Simulation summary

Within DFT (PBE), byströmite (magnesium antimonate) is found to have a V/N of 11.7 A^3/atom. Experiment gives MgSb2O6 (P42/mnm) a volume of 10.97 Å³/atom (diffraction).
Co2PtSi6 (space group P-3m1) was studied in DFT (PBEsol), where its V/N equals 13.6 A^3/atom.
Within PET-OMAD-S (machine-learned potential), Cu4Al3 (space group C2/m) is found to have a V/N of 12.8 A^3/atom.
Within PET-OMat-S (machine-learned potential), zirconium diarsenide (space group Pnma) is found to have a V/N of 19.3 A^3/atom. Experiment gives it a volume of 18.87 Å³/atom (diffraction).
chalcopyrite silver indium selenide (space group I-42d) was studied in DFT (PBE), where its V/N equals 29.0 A^3/atom. In experiments on it, the volume is 27.27 Å³/atom (diffraction).
Within SevenNet-l3i5 (machine-learned potential), MgLa2O4 (space group I4/mmm) is found to have a V/N of 13.8 A^3/atom.
PbSnSTe (space group Pmmn) was studied in DFT (PBE), where its V/N equals 29.9 A^3/atom.
Sn2Si6Ge5C3 (space group C2) was studied in MACE-MPA-0 (machine-learned potential) (remark: doubtful: it relaxed to a cell whose proportions differ from the given one's by over 8%), where its V/N equals 18.4 A^3/atom.
Cd2SSe (space group P3m1) was studied in PET-MAD-S 1.6 (machine-learned potential), where its V/N equals 27.0 A^3/atom.
Within Stillinger-Weber (force field), ZnCd5S2Se4 (space group R3) is found to have a V/N of 25.8 A^3/atom.
sodium sulfate (space group Cmcm) was studied in DFT (PBEsol), where its V/N equals 12.5 A^3/atom. When it is measured, the volume is 12.57 Å³/atom (diffraction).
ScAlBr5Cl (space group P1) was studied in PET-OMat-S (machine-learned potential), where its V/N equals 27.4 A^3/atom.
Within PET-OMAD-S (machine-learned potential), rock-salt PbSe (space group Fm-3m) is found to have a V/N of 28.4 A^3/atom. As measured, it has a volume of 28.67 Å³/atom (298 K, diffraction).
Si2GeC (space group P-4m2) was studied in DFT (PBE), where its V/N equals 15.3 A^3/atom.
Ga2TeSe (space group P63mc) was studied in PBE+D3(BJ), where its V/N equals 27.3 A^3/atom.
Within DFT (r2SCAN), Nb2VSnO8 (space group Imm2) is found to have a V/N of 11.7 A^3/atom.
Within DFT (PBE), Hf7ZrSi8 (space group C2) is found to have a V/N of 17.2 A^3/atom.
Within DFT (PBE), Nb2C (space group P-3m1) is found to have a V/N of 14.1 A^3/atom.
Sr2ZrSnO6 (space group I4/m) was studied in SCAN, where its V/N equals 13.6 A^3/atom.
rutile titanium dioxide (space group P42/mnm) was studied in MACE-MPA-0 (machine-learned potential), where its V/N equals 10.7 A^3/atom. In the lab, TiO2 (P42/mnm) shows a volume of 10.38 Å³/atom (diffraction).
Within r2SCAN+D3(BJ), TaW2ZrSeS7 (space group Pm) is found to have a V/N of 19.7 A^3/atom.
AlGaN2 (space group R-3m) was studied in PET-OMat-S (machine-learned potential), where its V/N equals 9.1 A^3/atom.
hafnium silicate (space group P2/c) was studied in PET-OMat-S (machine-learned potential), where its V/N equals 11.3 A^3/atom. Experiment gives HfSiO4 (I41/amd) a volume of 10.73 Å³/atom (diffraction).
Within CHGNet 0.3.0+D3(BJ) (machine-learned potential), CdZnS2 (space group P3m1) is found to have a V/N of 22.1 A^3/atom.
Sb2SeSTe (space group Pm) was studied in PET-OMat-S+D3(BJ) (machine-learned potential), where its V/N equals 27.1 A^3/atom.
In3AlGa2P3As3 (space group P31m) was studied in DFT (PBE), where its V/N equals 25.0 A^3/atom.
Within DFT (PBE), ZrHf2TaNbN5 (space group Imm2) is found to have a V/N of 11.4 A^3/atom.
Within DFT (PBE), TiCu (space group P-6m2) is found to have a V/N of 14.6 A^3/atom. In experiments on TiCu (P4/mmm), the volume is 14.08 Å³/atom (diffraction).
Hf3SiO8 (space group Immm) was studied in SevenNet-l3i5 (machine-learned potential), where its V/N equals 11.5 A^3/atom.
Within DFT (PBEsol), CsCl-type MgAu is found to have a V/N of 17.3 A^3/atom. In experiments on MgAu (Pm-3m), the volume is 17.48 Å³/atom (diffraction).
Ti4CN3 (space group Pm-3m) was studied in AM05, where its V/N equals 9.4 A^3/atom.
Within PBE+D3(BJ), CuSn3O4 (space group Pmm2) is found to have a V/N of 17.2 A^3/atom.